Task: estimate the r²SCAN result for La4Cd4SiGe3 (C2).
Answer: bulk modulus 67 GPa

Q: What does HSE give for BaSbH (P1) ((010)-plane biaxial strain: +3%)?
A: The calculated band gap is 0.90 eV.

Task: estimate the PET-OMat-S+D3(BJ) (machine-learned potential) result for Cd2Zn3S2Te3 (R3m) (-2% biaxial strain in the (0001) plane).
Answer: volume per atom 26.3 Å³ per atom

Task: estimate the HSE result for rocksalt vanadium carbide.
Answer: calculated band gap 0.00 eV
Experiment gives it a band gap of 0 eV (NaCl type, a metal, no gap).

Task: estimate the r²SCAN result for CsRbPdGe2 (P-6m2).
Answer: enthalpy of formation -0.13 eV atom⁻¹

Task: estimate the GGA-PBEsol result for TeS (P1) (pressurized to 1 GPa).
Answer: length of lattice vector a 3.981 Å, cell length b 4.069 Å, lattice parameter c 10.51 Å, ρ_calc 5.329 g/cm^3, ⟨d_NN⟩ 2.393 Å and distance from S to its farthest first-shell neighbor 2.552 Å

Task: estimate the DFT-LDA result for CuZnO2 (P3m1) (+2% uniaxial strain along [1-100]).
Answer: mean density of states in a window of roughly ±0.2 eV centred on E_F 0.648 states/eV per atom, average electron speed at the Fermi level 2.258 10⁵ m/s, strain energy per atom 1.374 meV/atom and uniaxial stress (+ tensile, − compressive) 2.029 GPa

Q: What does GGA-PBEsol give for wurtzite cadmium telluride?
A: The volume per atom is 34.2 Å³ per atom.
In the lab, CdTe (F-43m) shows a volume of 34.01 Å³/atom (diffraction).

Q: What does PBEsol+D3(BJ)+SOC give for rocksalt cerium nitride?
A: The calculated band gap is 0.00 eV.
Experimentally, CeN (Fm-3m) has a band gap of 0 eV (a metal, no gap).

Task: estimate the HSE result for AcLaTl2Te3Se (C2/m) (+1% biaxial strain parallel to (001), zero out-of-plane strain).
Answer: calculated direct gap E_g,dir 2.112 eV, harmonic mean of the directional hole effective masses 0.297 m_e, strain energy per atom 1.523 meV/atom and average in-plane stress (tensile positive) 0.627 GPa

Task: estimate the GLLB-SC result for CdP2 (Pna21) (+2% biaxial strain in the (100) plane, other dimensions held).
Answer: harmonic mean of the directional hole effective masses 0.642 m_e

Task: estimate the TASK result for Al3B3N3SbP2 (P31m) (+0.75% biaxial strain in the (0001) plane).
Answer: median optical transition energy 6.369 eV

Q: What does LDA+U give for BiCrCl6 (C2) (spin spiral, turn angle 120°)?
A: The net magnetization is 0.00 μB per atom.

Q: What does GGA-PBEsol give for CuZr2Sb3 (P-4m2)?
A: The volume per atom is 21.4 Å³ per atom.
As measured, it has a volume of 22.51 Å³/atom (diffraction).

Q: What does r2SCAN+D3(BJ)-ATM give for SrSO (Imm2)?
A: The enthalpy of formation is -1.98 eV atom⁻¹.

Task: estimate the r²SCAN result for CdSn2Te3 (I4/mmm).
Answer: enthalpy of formation -0.30 eV atom⁻¹

Q: What does AM05 give for SrSnS2 (R-3m)?
A: The enthalpy of formation is -1.18 eV atom⁻¹.

Task: estimate the GGA-PBEsol result for SrPbHgO2Cl2 (Cm) (with the lattice vectors of BaPbHgO2Cl2).
Answer: calculated direct gap E_g,dir 2.901 eV

Task: estimate the r²SCAN result for HfZn3Ga3 (R-3m) (-0.5% biaxial strain in the (0001) plane).
Answer: length of lattice vector a 5.475 Å, lattice parameter c 14.21 Å, ρ_calc 7.882 g/cm^3, ⟨d_NN⟩ 2.738 Å, shortest Hf–neighbor distance in the first coordination shell 2.738 Å and distance from Hf to its farthest first-shell neighbor 2.848 Å

Q: What does r²SCAN give for Pb2ZnWO6 (lead zinc tungstate) (Fm-3m)?
A: The enthalpy of formation is -1.79 eV atom⁻¹.

Q: What does HSE give for HfZr3O8 (I-42m) ((100)-plane biaxial strain: +1.5%) (remark: doubtful: the differences between the cells may be largely numerical noise or rounding)?
A: The onset energy of strong light absorption (abs. coeff. 10/μm) is 5.915 eV and the 193 nm extinction coefficient is 0.449.

Q: What does PET-OMat-S (machine-learned potential) give for AgIrPt4Al8 (P2/m) (remark: without LO-TO splitting)?
A: The highest Γ-point phonon frequency is 383 cm-1.

Task: estimate the PET-OMAD-S (machine-learned potential) result for AuSi4Sb2 (C2/m) ((001)-plane biaxial strain: -2%).
Answer: volume per atom 20.7 Å³ per atom

Q: What does GGA-PBEsol give for Fe4PtPd2Ni3 (P4mm)?
A: The enthalpy of formation is -0.02 eV atom⁻¹.

Task: estimate the MACE-MPA-0 (machine-learned potential) result for RuPt (P4/mmm).
Answer: lowest optical phonon frequency at Γ (imaginary shown as negative) 143.0 cm-1

Task: estimate the HSE result for BaTa2Se2S4 (Cm) (at 1 GPa).
Answer: length of lattice vector a 11.75 Å, cell length b 4.698 Å, lattice parameter c 9.449 Å, ρ_calc 5.316 g/cm^3, ⟨d_NN⟩ 2.416 Å and shortest Ta–neighbor distance in the first coordination shell 2.244 Å

Q: What does MS0 give for Hf5Bi4 (I4/m) (+1.6% biaxial strain parallel to (001), zero out-of-plane strain)?
A: The mean density of states in a window of roughly ±0.2 eV centred on E_F is 0.937 states/eV per atom.

Task: estimate the GGA-PBEsol result for CoRu2 (Cmcm).
Answer: Debye temperature derived from elastic moduli 563.9 K

Q: What does GGA-PBEsol give for SrWF6 (Fm-3m) (relaxed from I4/m)?
A: The enthalpy of formation is -2.86 eV atom⁻¹.

Q: What does HSE give for BaCr2O5 (Pmmn)?
A: The length of lattice vector a is 3.949 Å, the cell length b is 10.23 Å, the lattice parameter c is 5.624 Å, the ρ_calc is 4.696 g/cm^3, the ⟨d_NN⟩ is 1.849 Å and the shortest O–neighbor distance in the first coordination shell is 1.659 Å.

Task: estimate the PET-OMat-S (machine-learned potential) result for Co2Pt4AuPd (P4mm).
Answer: enthalpy of formation -0.06 eV atom⁻¹

Task: estimate the PBEsol+D3(BJ) result for PbHgSeTe (P3m1) (remark: doubtful: it includes the strain energy of another functional's geometry).
Answer: enthalpy of formation -0.04 eV atom⁻¹